Computed values

According to LDA, MgZnSSe (space group P3m1) has a calculated band gap of 1.60 eV.
According to PBEsol, Ga₆AlSb₇ (space group Imm2) (at 1.5 GPa) has a mean electron effective mass of 0.02 m_e.
According to HSE06, Gd₂CoTiO₆ (space group Fm-3m) (remark: doubtful: the run may have ended in a false, metastable or unconverged electronic or spin state) has a net magnetic moment of 1.50 μB/atom.
According to SevenNet-l3i5 (machine-learned potential), CoNi₃Ge₂Si₂ (space group Pm) ((001) biaxial strain, ε_∥ = +1.5%, ε_⊥ = 0) has an energy relative to the unstrained cell of 6.141 meV/atom and a mean in-plane stress, positive in tension of 4.935 GPa.
According to HSE06, WMoSSe₃ (space group Cm) (under biaxial strain of -2.4% in the (100) plane) has a calculated band gap of 1.37 eV.
At the PBE level, Al₃NPAs (space group P3m1) (uniaxial [0001] strain of +1.5%) shows a volume of 18.1 Å³/atom.
According to AM05, an isolated sheet of NbSSe (strained +1.5% along both in-plane axes) has a density of states within about 0.2 eV of the Fermi level of 0.957 states/eV per atom, an energy relative to the unstrained cell of 6.408 meV/atom and a mean in-plane stress, positive in tension of 1.934 N/m.
According to PBEsol, FeCoNi (space group I4mm) has a Drude plasma energy (along c) of 5.708 eV, a resistivity times mean free path, ρλ (mean over directions) of 6.346 10⁻¹⁶ Ω m², a resistivity times mean free path, ρλ (in the basal plane) of 5.701 10⁻¹⁶ Ω m² and a resistivity times mean free path, ρλ (along c) of 8.198 10⁻¹⁶ Ω m².
At the PBE level, tetragonal BaFe₂As₂ (space group I4/mmm) ((001) biaxial strain, ε_∥ = -1.5%, ε_⊥ = 0) (remark: doubtful) shows a mean distance to the nearest neighbour of 2.518 Å, a shortest distance from Fe to its first shell of neighbours of 2.307 Å and a longest distance from Fe to its first shell of neighbours of 2.307 Å.
According to PBEsol, Cu₆InAuS₄ (space group R-3) has a volume of 16.1 Å³/atom.
According to SevenNet-l3i5 (machine-learned potential), Ni₂Cu₂N (space group P4/mmm) (uniaxial [110] strain of -0.8%) has a volume of 10.8 Å³/atom.
According to LAK, CdFeO2 (space group P4/mmm) has a density of states within about 0.2 eV of the Fermi level of 0.833 states/eV per atom, a mean Fermi velocity of 1.463 10⁵ m/s, a spin polarisation near the Fermi level of -98.23 % and a largest spin moment on one atom of 3.717 μB.
At the PBE+D3(BJ) level, As₂P₅I₃ (space group Cm) shows a shortest distance from P to its first shell of neighbours of 2.186 Å and a longest distance from P to its first shell of neighbours of 2.486 Å.
At the PBEsol level, Ni₂Ge (space group P6₃/mmc) (lattice fixed to that of Pt₂Ge) shows a mean distance to the nearest neighbour of 2.570 Å and a mean distance from the Ni site to its first shell of neighbours of 2.794 Å.
According to PBE+U, Sr4WCr3O12 (space group P4/mmm) has a largest spin moment on one atom of 2.860 μB.
According to PET-OMAD-S (machine-learned potential), Al₃SbAs₂ (space group P3m1) (lattice fixed to that of Ga₃SbAs₂) (remark: without LO-TO splitting) has a highest zone-center phonon frequency of 359 cm-1.
According to PBE, Y₂GeSiO₇ (space group Cm) (under biaxial strain of +1% in the (010) plane) has an energy relative to the unstrained cell of 1.698 meV/atom and a mean in-plane stress, positive in tension of 2.089 GPa.
At the LDA level, IrCo₂NiSi₄ (space group Pm) (remark: doubtful: it includes the strain energy of another functional's geometry) shows a formation energy of -0.67 eV/atom.
In the lab, GaP (wurtzite, P63mc) shows a band gap of 2.13 eV (nanostructure, 4 K). At the PBEsol level, wurtzite GaP (space group P6₃mc) ((0001) biaxial strain, ε_∥ = +1.5%, ε_⊥ = 0) shows a calculated smallest direct gap of 0.990 eV.
At the PBEsol level, Co₂Pd (space group Immm) (under biaxial strain of +3% in the (001) plane) shows a density of states within about 0.2 eV of the Fermi level of 1.177 states/eV per atom, a mean Fermi velocity of 2.818 10⁵ m/s, a spin polarisation near the Fermi level of -76.50 %, a largest spin moment on one atom of 1.788 μB and a mean in-plane stress, positive in tension of 9.606 GPa.
At the LDA level, SrPbHf₂O₆ (space group P4/mmm) (remark: doubtful: it includes the strain energy of another functional's geometry) shows a formation energy of -3.23 eV/atom.
According to PET-OMat-S (machine-learned potential), hexagonal LiI (under biaxial strain of +1.2% in the (0001) plane) has an energy relative to the unstrained cell of 0.754 meV/atom and a mean in-plane stress, positive in tension of 0.296 GPa.
According to PBE, CoAgZn2 (space group P4/mmm) (+1% biaxial strain in the (001) plane) has a mean Fermi velocity of 5.054 10⁵ m/s.
At the PBEsol level, CuSbS2O8 (space group Pm) (-2.4% biaxial strain in the (001) plane) shows a lattice constant a of 4.642 Å, a lattice constant b of 6.490 Å, a lattice constant c of 4.981 Å, a density of 4.211 g/cm³, a mean distance to the nearest neighbour of 1.579 Å and a shortest distance from Cu to its first shell of neighbours of 1.982 Å.
According to PBEsol, ScIn₂BN₄ (space group P3m1) has a mean electron effective mass of 0.20 m_e.
According to PBEsol, PbSn₉ (space group C2) (at 2 GPa) has a density of 8.021 g/cm³, a mean distance to the nearest neighbour of 2.987 Å, a shortest distance from Sn to its first shell of neighbours of 2.961 Å, a longest distance from Sn to its first shell of neighbours of 3.191 Å and a change in volume of -3.396 %.
In experiments on Sr2GaSbO6 (tetragonal, I4/m), the density is 6.22 g/cm³. At the PBEsol level, Sr₂GaSbO₆ (space group P4/mcc) shows a density of 6.234 g/cm³, a mean distance to the nearest neighbour of 2.099 Å, a lattice constant a of 5.550 Å and a lattice constant c of 8.004 Å.
Measurements on SbO2 (Pna21) find a band gap of 3.26 eV (powder, UV-vis absorption at room temperature). According to PBE, β-SbO₂ (space group C2/c) has a calculated band gap of 1.83 eV.
According to PET-MAD-S 1.6 (machine-learned potential), NbV₂Si₆ (space group C2/m) has a shear modulus (Hill average) of 139.4 GPa and a Young's modulus (Hill average) of 327.0 GPa.
At the PBEsol level, In₂AsSb (space group P3m1) shows a formation energy of -0.10 eV/atom.
Experiment gives unstrained CrBr3 (R-3) an optical gap of 1.48 eV (1.6 K, photoluminescence). According to WC, CrBr₃ (space group R-3) (uniaxial [1-100] strain of -0.5%) has a calculated band gap of 1.30 eV.
At the r2SCAN level, Mn6MoO12 (space group R-3) shows a net magnetic moment of 1.26 μB/atom.